With DFT (r2SCAN), we obtain for tetragonal InHf2Mg (P4/mmm, no. 123) a density of states within about 0.4 eV of the Fermi energy of 0.766 states/eV per atom.

With DFT-PBEsol, we obtain for orthorhombic Ga3AsSb2 (F222, no. 22) an E_form of 0.01 eV/atom.

With DFT (r2SCAN), we obtain for IrCoGe (P4/nmm) an average volume per atom of 13.4 Å³/atom.

With mBEEF, we obtain for trigonal ordered Mo0.5W0.5Al5 (P321, no. 150) (2/2 superlattice) a theoretical VBM–CBM gap of 0.00 eV.

With DFT (r2SCAN), we obtain for marcasite-type RuN2 a length of lattice vector a of 4.065 Å, a lattice parameter b of 4.888 Å, a c-axis length of 2.711 Å, a calculated density of 7.959 g/cm³, a mean nearest-neighbour (NN) spacing of 1.574 Å and an average distance from Ru to its 6 nearest neighbors of 2.085 Å. As measured, it has a = 4.073, b = 4.888, c = 2.707 Å (on the paper's own axes).

With DFT (LDA), we obtain for trigonal Al2Au2Ni2ZrHf (P3m1, no. 156) (1/1 superlattice) a theoretical VBM–CBM gap of 0.00 eV.

Calculations on a 2D form of ZnPbSe2 (parallel-stacked bilayer, Se on top of Se) with rev-vdW-DF2 yield a density of states within about 0.2 eV of the Fermi energy of 0.391 states/eV per atom and an adhesion energy between the two layers of 0.484 J m⁻².

With DFT-PBEsol, we obtain for orthorhombic SnAlAu (Pmmn, no. 59) (2/2 superlattice) an average volume per atom of 21.5 Å³/atom.

With DFT (r2SCAN), we obtain for orthorhombic MgGeSbAs (I2_12_12_1, no. 24) (3/3 superlattice) an E_form of -0.23 eV/atom.

Calculations on tetragonal Mn2HfAsP (P4/mmm, no. 123) (1/1 superlattice) with PBEsol+DMFT yield a largest long-lived d-shell local moment in the paramagnetic state of 0.376 μ_B, a largest instantaneous d-shell moment m_inst of 1.884 μ_B and a quasi-particle mass in units of the bare band mass of 1.398.

Calculations on SrNiSnGe2 (I4mm) with PBEsol+DMFT yield a theoretical VBM–CBM gap of 0.00 eV.

Calculations on hexagonal InCu6Ag (P-6m2, no. 187) with hybrid DFT (HSE06) (remark: doubtful: the k-mesh, or the interpolation on it, may be too coarse) yield a density of states within about 0.4 eV of the Fermi energy of 0.185 states/eV per atom.